crystal  space group  system  theory  remark  result  expt.
TiSiO4  No. 216  -  MACE-MPA-0+D3(BJ) (machine-learned potential)  -  lowest zone-center optical phonon frequency (negative if imaginary) -76.33 1/cm  -
zinc-blende ZnS  -  [111] axis strained uniaxially by +2%  GW (G0W0 from PBEsol)  -  calculated minimum direct band gap 3.212 eV  unstrained ZnS (sphalerite, F-43m): band gap = 3.6 eV (at Γ)
PbSi4C5  R3m  -3.6% biaxial strain in the (0001) plane, other dimensions held  PBE  -  lowest zone-center optical phonon frequency (negative if imaginary) 70.97 1/cm  -
SnHfCd2O6  No. 107  at 6 GPa  LDA  -  average volume per atom 13 Å^3/atom  -
WPtSr2O6  No. 87  -  PBE  -  average volume per atom 14 Å^3/atom  -
α-Li3N  -  +0.5% (0001) biaxial strain  PET-OMAD-S+D3(BJ) (machine-learned potential)  -  average volume per atom 10 Å^3/atom  unstrained Li3N (P6/mmm): volume = 11.36 Å³/atom (diffraction)
BiCoMn  No. 62  -  PW91  -  magnetic moment per atom 1.5 μ_B/atom  -
MoTe2  -  sheet, biaxially strained in plane by +1.2%  PBEsol  -  strain energy 3.209 meV per atom; mean in-plane stress (σ_xx + σ_yy)/2 (negative in compression) 1.270 N/m  -
AlGaV2Se8  C2  +1.5% biaxial strain in the (001) plane  PBE0+D3(BJ)-ATM  -  calculated bandgap energy 1.6 eV  -
Al5Cu3AuAg  No. 8  -  PET-OMat-S (machine-learned potential)  -  average volume per atom 15 Å^3/atom  -
SiGe  No. 166  [11-20] axis strained uniaxially by +3%  GFN1-xTB (tight binding)  -  lowest zone-center optical phonon frequency (negative if imaginary) 69.34 1/cm  -
WSSe  No. 156  -  r2SCAN+rVV10  -  formation energy from the elements -0.8 eV/atom  -
CuZn2GaS4  I-42m  +2% uniaxial strain along [001], other dimensions held  PBEsol  without LO-TO splitting  highest Γ-point phonon frequency 343 1/cm  -
Bi3Li2NaS6  No. 12  under biaxial strain of +3% in the (010) plane, other dimensions fixed  PBE  -  average nearest-neighbour interatomic distance 2.779 Å; shortest S–neighbor distance in the first coordination shell 2.692 Å; d_max from S to its first coordination shell 3.008 Å  -
Sn4SiGe3  No. 156  +3% (0001) biaxial strain  PBEsol  -  average in-plane stress (tensile positive) 3.292 GPa  -
GeTe  -  sheet  optB88-vdW  -  calculated minimum direct band gap 0.876 eV  -
Ga3Al4As7  No. 160  [1-100]–[0001] shear strain: +0.75%  PBE  -  average nearest-neighbour interatomic distance 2.482 Å; shortest Al–neighbor distance in the first coordination shell 2.479 Å; d_max from Al to its first coordination shell 2.485 Å  -
CdCl2  -  sheet, biaxially strained in plane by +2%  PW91  -  calculated bandgap energy 3.8 eV  -
In2Eu3O5F2  No. 139  -  r2SCAN  doubtful  density of electronic states g(E) within roughly 0.4 eV on either side of the Fermi level 0.214 states/eV per atom; spin polarization near the Fermi level 86.88 %  -
Cd2ZnS2Se  Imm2  -2.4% biaxial strain in the (010) plane, other dimensions held  PBEsol  -  strain energy 13.46 meV per atom; average in-plane stress (tensile positive) -3.774 GPa  -
CdHgSTe  No. 160  -  PBEsol  -  average volume per atom 29 Å^3/atom  -
WO3  Pm-3m  -  PBE0@PBE  -  calculated minimum direct band gap 3.829 eV  WO3 (P21/c): smallest direct gap = 3.5 eV (direct optical gap, photoelectrochemical)
Cd2Hg2S3Se  No. 156  under biaxial strain of -1.5% in the (11-20) plane, other dimensions fixed  r2SCAN  -  calculated minimum direct band gap 0.186 eV  -
Sc2Pd3Al3  P-4m2  +2.25% biaxial strain in the (001) plane, other dimensions held  r2SCAN  -  density of electronic states g(E) within roughly 0.2 eV on either side of the Fermi level 0.730 states/eV per atom; strain energy 13.07 meV per atom; average in-plane stress (tensile positive) 5.292 GPa  -
TiHfN2  No. 123  -  PBE  -  average volume per atom 11 Å^3/atom  -
NiCo3  No. 10  -  PET-OMat-S (machine-learned potential)  -  average volume per atom 11 Å^3/atom  -
MoC  P63/mmc  -  PBEsol  -  density of electronic states g(E) within roughly 0.2 eV on either side of the Fermi level 0.337 states/eV per atom  -
Zr2WMoN4  Cm  -  PET-OMAD-S (machine-learned potential)  -  modulus of rigidity (Hill average) 163.3 GPa; Hill-averaged Young's modulus 410.7 GPa; Poisson's ratio (Hill) 0.258; longitudinal wave speed c_L in a polycrystal 7.130 km s⁻¹; shear sound speed (polycrystalline) 4.075 km s⁻¹; Debye temperature derived from elastic moduli 607.3 K  -
orthorhombic PtSi  No. 62  [001] axis strained uniaxially by +2%  PBEsol  -  average volume per atom 15 Å^3/atom  unstrained PtSi (Pnma): volume = 14.95 Å³/atom (diffraction)
SnGeSeTe  No. 31  [001] axis strained uniaxially by +2%  rev-vdW-DF2  -  calculated bandgap energy 0.3 eV  -
HfNbC2  No. 166  -  PBE  -  calculated bandgap energy 0.0 eV  -
GaAl3N4  No. 221  at 3 GPa  GW (G0W0 from PBE)  -  calculated minimum direct band gap 3.615 eV  GaAl3N4 (alloy, P63mc): band gap = 5.2 eV (film, doped, 295 K, photoluminescence)